First-principles data

crystal & symmetry & system & measured & functional & remark & result \\
\hline
NbCrBa₂O₆ & Fm3̄m & - & - & LDA+U & not the ground state & volume per atom 12.6 Å^3/atom \\
GaTi₃N & P4/mbm & (100) face, thickness t = 5.7 Å & - & r2SCAN+SOC & - & computed bandgap energy 0.00 eV \\
RhAsP & P2₁ & - & - & r²SCAN & - & minimum interatomic distance 2.311 angstrom \\
double perovskite RuLa₂LiO₆ & - & neutral lanthanum-on-ruthenium antisite defect, relative to the pure elements, supercell of 40 atoms & - & MACE-MPA-0 (machine-learned potential) & not the ground state & E_form -1.43 eV \\
NbTi₂C₂N & I4mm & - & - & r²SCAN & - & a-axis length 3.081 angstrom; c lattice constant 13.08 angstrom \\
ZrBa₂S₂Te₂ & I4/mmm & neutral interstitial helium atom, 35-atom simulation cell & - & r2SCAN0 & - & computed largest energy gap near the Fermi level 1.472 eV; computed occupied-unoccupied gap 1.472 eV \\
V₂Ti₂C₃ & C2/m & (010) face, thickness t = 4.5 Å & - & HISS & - & computed bandgap energy 0.00 eV \\
VScO₄ & P2/c & (010) face, thickness t = 5.2 Å & bulk VScO4 (I41/amd): optical gap 3.49 eV (77 K, lowest band of the luminescence excitation spectrum) & HSE06 & - & computed bandgap energy 4.52 eV \\
Bi₄Pd₄TeSe₃ & R3 & - & - & r²SCAN & - & volume per atom 23.6 Å^3/atom \\
VTiZr₃Ge₃ & P3̄1m & arsenic on the germanium site, 1 of 12 replaced & - & MS-PBEl & - & near-Fermi-level density of states (DOS, window half-width ≈ 0.4 eV) 0.559 states/eV per atom \\
AlMnCrTi & F4̄3m & - & - & optB86b-vdW+SOC & - & computed bandgap energy 0.00 eV \\
AuSb₂S₂ & P2₁/m & 2D sheet, 2-layer & - & HSE06 & doubtful: the k-mesh, or the interpolation on it, may be too coarse & near-Fermi-level density of states (DOS, window half-width ≈ 0.2 eV) 0.157 states/eV per atom \\